DFT results

Task: estimate the DFT (LDA) result for the (100) surface of α-Bi2O3 (P21/c) (10.8 Å film).
Answer: E_vac − E_VBM 4.51 eV

Q: What does r2SCAN+D4 give for Ga3AsSb2 (11-20) (P3m1) (film 8.6 angstroms in thickness)?
A: The E_vac − E_VBM is 4.89 eV.

Q: What does PBEsol+D3(BJ) give for the (100) surface of Ga2AlAs3 (Imm2) (6.1 Å film)?
A: The E_vac − E_VBM is 5.10 eV.

Q: What does r2SCAN+rVV10 give for a 2D sheet of GeAsSe?
A: The E_vac − E_VBM is 5.94 eV.

Task: estimate the DFT-HSE06 result for ordered Sc0.5Al0.5N (11-20) (P3m1) (film 8.3 angstroms in thickness).
Answer: E_vac − E_VBM 4.95 eV

Task: estimate the HSE06@PBE result for a sheet of Ge2Sb4Se3Te5 (remark: doubtful).
Answer: E_vac − E_VBM 5.88 eV

Q: What does DFT-PBE give for the (110) surface of zinc-blende ZnS (F-43m) (3.8 Å film)?
A: The E_vac − E_VBM is 6.05 eV.
Measurements on it find an ionisation energy of 7.5 eV ((110) face, photoemission).

Task: estimate the RPBE result for InGaNAs (11-20) (P3m1) (film 5.4 angstroms in thickness).
Answer: E_vac − E_VBM 4.63 eV

Q: What does DFT-PBE give for the (11-20) surface of InGaAlAs3 (P3m1) (10.4 Å film)?
A: The E_vac − E_VBM is 5.03 eV.

Q: What does HSE06@PBE give for a 2D sheet of ordered GaTe0.25S0.75 (remark: doubtful)?
A: The E_vac − E_VBM is 6.04 eV.

Task: estimate the r2SCAN+D3(BJ) result for a 2D sheet of ordered AlTe0.5Se0.5 (R3m) (2 layers thick) (remark: doubtful).
Answer: E_vac − E_VBM 5.63 eV

Task: estimate the vdW-DF-C09 result for a (001) film of MgSiO3 (about 7 Å thick, with Se for the outermost O).
Answer: E_vac − E_VBM 4.98 eV

Q: What does LAK give for the (100) surface of AlB2N3 (Imm2) (6.8 Å film)?
A: The E_vac − E_VBM is 5.78 eV.

Task: estimate the DFT (LDA) result for the (010) surface of Cu3In2AlO6 (C2/m) (14.4 Å film).
Answer: E_vac − E_VBM 4.60 eV

Task: estimate the DFT-PBE result for YSc3InN5 (110) (I4mm) (film 9.2 angstroms in thickness).
Answer: E_vac − E_VBM 3.52 eV

Q: What does DFT-HSE06 give for Rh2O3(II)-type Al2O3 (100) (film 7.1 angstroms in thickness)?
A: The E_vac − E_VBM is 7.21 eV.

Q: What does DFT-PBEsol give for ferroelectric LiNbO3 (11-20) (R3c) (film 7.8 angstroms in thickness)?
A: The E_vac − E_VBM is 7.23 eV.

Q: What does PBE+D3(BJ) give for a 2D sheet of BiSb3Te6 (Pm) (1-layer)?
A: The E_vac − E_VBM is 5.01 eV.

Q: What does PBE+D3(BJ) give for a 2D sheet of ordered WS1.5Te0.5 (Pmn2_1) (1-layer) (remark: doubtful)?
A: The E_vac − E_VBM is 5.77 eV.

Q: What does PBE+D3 give for a 2D sheet of ordered GaTe0.5Se0.5 (P3m1) (3 layers thick) (remark: doubtful)?
A: The E_vac − E_VBM is 5.23 eV.

Q: What does DFT-PBE give for a 2D sheet of WMo2S3Se3 (remark: doubtful)?
A: The E_vac − E_VBM is 5.63 eV.

Task: estimate the DFT-PBEsol result for ordered Si0.5Sn0.5 (100) (Ama2) (slab thickness 4.2 Å, H-passivated).
Answer: E_vac − E_VBM 5.01 eV

Task: estimate the DFT (LDA) result for a 2D sheet of WCrO6 (P4/n) (1-layer).
Answer: E_vac − E_VBM 8.67 eV

Q: What does DFT-PBEsol give for a slab model of the (11-20) surface of GaP (approx. thickness 8 Å, N instead of the outermost P)?
A: The E_vac − E_VBM is 5.16 eV.